Calculated properties

InAuAgPd<sub>3</sub> [P3m1] (same cell size and shape as Pd<sub>3</sub>AgCuIn) was studied in SCAN, where its near-Fermi-level density of states (DOS, window half-width ≈ 0.2 eV) equals 0.331 states/eV per atom. Co<sub>2</sub>RuIr [P4/mmm] was studied in PBEsol, where its near-Fermi-level density of states (DOS, window half-width ≈ 0.2 eV) equals 1.272 states/eV per atom, its average Fermi velocity equals 3.898 10⁵ m/s, its spin polarization near the Fermi level equals -9.57 % and its largest on-site spin moment equals 0.996 μ_B. Within PBE, InKClBr [P4mm] is found to have a volume per atom of 29.7 Å³ per atom. alpha-lithium aluminate (under biaxial strain of +0.5% in the (11-20) plane) was studied in PET-MAD-S 1.6 (machine-learned potential), where its volume per atom equals 8.0 Å³ per atom. Measurements on unstrained LiAlO2 (P41212) find a volume of 10.43 Å³/atom (345 K, diffraction). Within r2SCAN+rVV10, α-cobalt is found to have a near-Fermi-level density of states (DOS, window half-width ≈ 0.2 eV) of 0.795 states/eV per atom, an average Fermi velocity of 3.911 10⁵ m/s, a spin polarization near the Fermi level of -69.53 % and a largest on-site spin moment of 1.747 μ_B. Experimentally, it has an ordered moment of 1.71 μB (powder, for Co). A 2D sheet of NbTe₄W (biaxial in-plane strain ε = -1.5%) was studied in PBE, where its mean nearest-neighbour distance equals 2.750 Å, its thickness between the outermost atoms equals 3.882 Å, its distance from tellurium to the closest atom in its first coordination shell equals 2.731 Å and its largest Te–ligand distance in the first coordination shell equals 2.813 Å. Within MACE-MPA-0 (machine-learned potential), VTiO<sub>4</sub> [Cm] (under biaxial strain of +2.4% in the (010) plane) is found to have a strain-induced change in total energy of 9.740 meV atom⁻¹ and a mean in-plane normal stress in the tension-positive convention of 5.146 GPa. trigonal Te [P3121] (-4.5% uniaxial strain along [1-100]) was studied in PBE+D3(BJ), where its volume per atom equals 31.4 Å³ per atom. In the lab, unstrained Te (P3121) shows a volume of 33.94 Å³/atom (diffraction). Within LDA, AlCu<sub>2</sub>Ir [R3m] (at p = 7.5 GPa) is found to have a near-Fermi-level density of states (DOS, window half-width ≈ 0.2 eV) of 0.430 states/eV per atom. Within PBEsol, ZnIn5 [R32] is found to have a ΔE<sub>f</sub> of 0.08 eV atom⁻¹. Ti<sub>2</sub>PbSrO<sub>6</sub> [Pmm2] was studied in PBEsol (remark: doubtful), where its hole effective mass (harmonic mean over directions) equals 1.432 m_e. MnCd<sub>2</sub>S<sub>3</sub> [Imm2] (+2.25% [010] uniaxial strain) was studied in PBEsol, where its magnetization M equals 0.83 μB/atom. WNaO<sub>2</sub> [R-3m] was studied in PBEsol, where its near-Fermi-level density of states (DOS, window half-width ≈ 0.2 eV) equals 0.220 states/eV per atom and its average Fermi velocity equals 7.224 10⁵ m/s. Within PBE, HfTa2TiSi4 [Pmm2] is found to have a near-Fermi-level density of states (DOS, window half-width ≈ 0.2 eV) of 0.415 states/eV per atom. Within PBE+D3(BJ), VBiS<sub>2</sub>Se<sub>2</sub> [P3m1] is found to have a ΔE<sub>f</sub> of -0.31 eV atom⁻¹. Si<sub>2</sub>C<sub>3</sub> [I-4m2] (+2.4% [001] uniaxial strain) was studied in r2SCAN, where its electron band mass equals 0.37 m_e. hcp yttrium (at p = 3 GPa) was studied in r2SCAN, where its near-Fermi-level density of states (DOS, window half-width ≈ 0.2 eV) equals 1.768 states/eV per atom. NaSbSSe [R3m] was studied in PBE, where its volume per atom equals 24.8 Å³ per atom. Within r2SCAN, orthorhombic HfNbO₈Ti₂ [Pmmm] (under 16 GPa) is found to have a calculated band gap of 0.00 eV. Within PBE, Fe₂GdGe₂ [I4/mmm, tetragonal] is found to have a near-Fermi-level density of states (DOS, window half-width ≈ 0.2 eV) of 1.003 states/eV per atom, a spin polarization near the Fermi level of -52.28 % and a largest on-site spin moment of 6.790 μ_B. Within r2SCAN, MgAgCsSe<sub>2</sub> [P-4m2] is found to have a ΔE<sub>f</sub> of -0.56 eV atom⁻¹. Within r2SCAN, Sn<sub>2</sub>Au<sub>3</sub>Ag<sub>3</sub> [R-3m] is found to have a volume per atom of 19.2 Å³ per atom. Ni<sub>2</sub>Pd [P-3m1] was studied in r2SCAN, where its near-Fermi-level density of states (DOS, window half-width ≈ 0.2 eV) equals 1.195 states/eV per atom, its average Fermi velocity equals 3.145 10⁵ m/s, its spin polarization near the Fermi level equals -73.94 % and its largest on-site spin moment equals 0.925 μ_B. Within PBEsol+D3(BJ), Zn<sub>2</sub>CaP<sub>2</sub> [P-3m1] (under biaxial strain of -2% in the (0001) plane) is found to have a volume per atom of 17.3 Å³ per atom. In the lab, unstrained Zn2CaP2 (P-3m1) shows a volume of 19.31 Å³/atom (diffraction).